Compound, Space group, Case, measured, Theory, Result
tetragonal Hf₂IrCo₂ intermetallic, P4/mbm, -, -, HSE, DOS within ~0.2 eV of EF 0.465 states/eV per atom
Co4Pt, I4/m, -, -, PET-OMat-S (machine-learned potential), ΔEf -0.04 eV per atom
orthorhombic Co₂Pt₂Cu intermetallic, Imm2, "(110) surface, film 4.3 angstroms in thickness", -, HISS, calculated E_gap 0.00 eV
tetragonal MnAu₁₂Ag₃ intermetallic, P4/mmm, "substitutional Cu on the Ag site (site 1 of 2), 1/6 substitution", -, r²SCAN, DOS within ~0.4 eV of EF 0.299 states/eV per atom; degree of spin polarisation around EF -7.06 %; total spin moment ms of the cell 9.223 μ_B; maximum atom-resolved spin moment 4.464 μ_B
hexagonal CaYPd₄Al₂ intermetallic, P6̄m2, "(112̄0) surface, film 4.3 angstroms in thickness", -, r²SCAN+D3(BJ), vacuum work function 3.68 eV
trigonal AlIn₂NAs₂, P3m1, -, -, r²SCAN, average volume per atom 22.0 Å3/atom
calcium aluminum fluoride (Ca₂AlF₈), -, "(100)-oriented slab, ca. 13 Å thick, in the ordered crystal's own setting, outermost Ca sites occupied by Mg", -, HSE, vacuum work function 9.78 eV
orthorhombic Al₃Zn₂LiNi₃Sc₃, Imm2, -, -, r²SCAN, DOS within ~0.4 eV of EF 0.478 states/eV per atom; arithmetic mean of the Voigt and Reuss shear moduli 54.33 GPa; Young's modulus (Voigt–Reuss–Hill average) 140.0 GPa; enthalpy of mixing ΔH_mix from the F4̄3m end members ScNiZnAl and ScNiLiAl -7.741 meV/atom; Poisson's ratio (Hill) 0.289; longitudinal wave speed cL in a polycrystal 6.026 km s⁻¹
Ba2Ag2CoO2Se2, I4/mmm, -, "ordered moment = 3.97 μB (for Co, 5 K, powder neutron diffraction)", GGA-PBEsol, DOS within ~0.4 eV of EF 0.468 states/eV per atom; degree of spin polarisation around EF -71.75 %; maximum atom-resolved spin moment 2.054 μ_B
chalcopyrite AlAgS₂, -, -, -, PBEsol+D3, bulk elastic modulus 80 GPa
tetragonal Hf₅Pd₃ intermetallic, P4/mmm, "(110) surface, film 4.6 angstroms in thickness", -, MACE-MPA-0 (machine-learned potential), surface energy γ 1.56 J/m²
tetragonal Ti₄RhAg intermetallic, P4/mmm, "(110) surface, film 6.4 angstroms in thickness", -, r²SCAN, surface energy γ 2.14 J/m²